SnO2 (I4/m), +2.25% shear strain between [100] and [001] by HSE06@PBE -> calculated minimum direct energy gap 3.757 eV [experimental value: unstrained SnO2 (P42/mnm): band gap = 3.5 eV (approximate)]
C4H5N3O2 (P1, no. 1), +3% axial strain along [100] at fixed cross-section by r²SCAN+rVV10 -> directional harmonic mean hole mass ⟨1/mh*⟩⁻¹ 1.517 m_e
Cr6N (P-31m, no. 162) by TM -> electronic DOS in a window of about ±0.2 eV centered on the Fermi energy 1.135 states/eV per atom
silver aluminium sulfide (Ama2, no. 40) by PBEsol+D3(BJ) -> calculated bandgap energy 0.22 eV [experimental value: AgAlS2 (I-42d): band gap = 3.13 eV (single crystal, room-temperature gap)]
sulphur (P21/c, no. 14), at p = 6 GPa by HSE06+D3 -> a-axis lattice constant 9.906 angstrom, unit-cell edge length b 6.779 angstrom, c 13.76 angstrom, ρ_calc 2.662 g/cm3, mean NN distance 2.017 angstrom, minimum first-shell distance around S 2.014 angstrom [experimental value: S (phase not stated) at ambient pressure: density = 2.1 g/cm³ (293 K, higher of two allotrope values)]
BaRh3Sn2 (P6/mmm), -3% biaxial strain in the (11-20) plane by SevenNet-0 (machine-learned potential) -> strain-induced change in total energy 19.41 meV atom⁻¹, mean in-plane stress (negative in compression) -4.902 GPa
Pb3CdSe4 (Amm2) by hybrid DFT (HSE06) (remark: doubtful) -> extinction coefficient k at 589 nm 0.893
Bi2Te3O10 (C2/c, no. 15), -2.25% (001) biaxial strain by revTPSS -> calculated minimum direct energy gap 2.779 eV
Ti5Ir (C2/m) by DFT-PBEsol -> formation enthalpy -0.35 eV/atom
ordered ScMn2Si0.5Ge0.5C (Amm2, no. 38), +4.5% [100]/[001] shear strain by DFT (r2SCAN) -> electronic DOS in a window of about ±0.2 eV centered on the Fermi energy 0.413 states/eV per atom, spin polarization near the Fermi level -13.15 %, maximum local spin moment 1.904 μ_B, strain-induced change in total energy 6.128 meV atom⁻¹, τ 3.325 GPa
Au3TaSe4 (P-42m, no. 111) by DFT-PBEsol (remark: doubtful: the gap is so narrow that the bands may be crossed or inverted) -> calculated bandgap energy 0.07 eV
Mg2Zn5S7 (R3m, no. 160) by r²SCAN+rVV10 -> formation enthalpy -1.21 eV/atom
C14N2H6SeS (P1), at 1.5 GPa by r²SCAN+D3(BJ) -> longest Se–neighbour distance in the first coordination sphere 1.902 angstrom, relative volume change -9.030 %
La2CuN3 (Immm, no. 71) by MACE-MPA-0 (machine-learned potential) -> softest optical mode frequency at q = 0 (negative if unstable) 95.66 cm^-1
Al3B5N5As3 (P3m1, no. 156) by DFT (LDA) -> electronic DOS in a window of about ±0.4 eV centered on the Fermi energy 0.285 states/eV per atom
TlMnF3 (Pm-3m) by DFT-PBEsol -> maximum local spin moment 4.477 μ_B, magnetocrystalline anisotropy energy (positive for an easy axis) 0.000 meV atom⁻¹, magnetocrystalline anisotropy energy per unit volume (positive values favor an easy axis) 0.000 MJ/m³, element-resolved orbital moment for the most magnetic element 0.000 μ_B [experimental value: ordered moment = 4.9 μB (cubic perovskite, for Mn, 4.2 K, neutron diffraction)]
ordered W0.75Mo0.25O3 (Pmm2, no. 25), -1% (010) biaxial strain by DFT (r2SCAN) -> strain-induced change in total energy 2.344 meV atom⁻¹, mean in-plane stress (negative in compression) -2.440 GPa
MnIr3 (I4/mmm), spins up-up-down by hybrid DFT (HSE06) -> calculated bandgap energy 0.00 eV
Ca2Ni4AgSb3 (P-4m2, no. 115) by PET-OMat-S (machine-learned potential) -> volume per atom 19.4 A^3/atom
Co4Pt5Cd (P4/mmm, no. 123) by DFT (LDA) -> longitudinal acoustic velocity (polycrystalline average) 4.875 km/s, transverse elastic wave velocity in the polycrystal 2.532 km/s, elastic Debye temperature θD 356.1 K
Hf5Os4Co (P4/mmm) by BLYP -> calculated bandgap energy 0.00 eV
Mg2LiAlTe4 (I-42m, no. 121) by DFT (r2SCAN) -> directional harmonic mean hole mass ⟨1/mh*⟩⁻¹ 0.568 m_e
Ba2BiCl (R-3m, no. 166) by DFT-PBEsol (remark: doubtful) -> total (electronic + ionic) dielectric constant 21.3
Ta4CoFe3 (I4/mmm, no. 139) by DFT-PBEsol -> ρ_calc 14.18 g/cm3, mean NN distance 2.615 angstrom, a-axis lattice constant 4.287 angstrom, c 24.21 angstrom, average of the 8 shortest interatomic distances from the Co site 2.628 angstrom
Cs2LaYO4 (P2/m, no. 10) by SevenNet-0+D3(BJ) (machine-learned potential) -> bulk modulus B0 75 GPa
Y3Sc2AlN6 (Pmm2) by DFT (r2SCAN) -> volume per atom 12.6 A^3/atom
Ba4Co4SiGe3 (I4mm), +0.5% biaxial strain in the (001) plane by N12 -> electronic DOS in a window of about ±0.4 eV centered on the Fermi energy 0.814 states/eV per atom, strain-induced change in total energy 0.395 meV atom⁻¹, mean in-plane stress (negative in compression) 0.461 GPa
karrooite (MgTi2O5) (Cmcm), -1.6% biaxial strain in the (010) plane by DFT (r2SCAN) -> directional harmonic mean hole mass ⟨1/mh*⟩⁻¹ 1.026 m_e, strain-induced change in total energy 6.074 meV atom⁻¹, mean in-plane stress (negative in compression) -5.131 GPa
RhNiAg2Al4 (Imm2) by DFT-PBEsol -> electronic DOS in a window of about ±0.4 eV centered on the Fermi energy 0.314 states/eV per atom
Rh5Ge (C2/m, no. 12), +3% (001) biaxial strain by DFT (r2SCAN) -> electronic DOS in a window of about ±0.2 eV centered on the Fermi energy 1.198 states/eV per atom, strain-induced change in total energy 32.63 meV atom⁻¹, mean in-plane stress (negative in compression) 11.66 GPa
titania (P63/mmc, no. 194), at p = 2 GPa by DFT (LDA) -> calculated bandgap energy 3.37 eV [experimental value: TiO2 (phase not stated) at ambient pressure: band gap = 3.0 eV (298 K)]
La2CoAlO6 (R-3, no. 148) by hybrid DFT (HSE06) -> CBM effective mass 1.17 m_e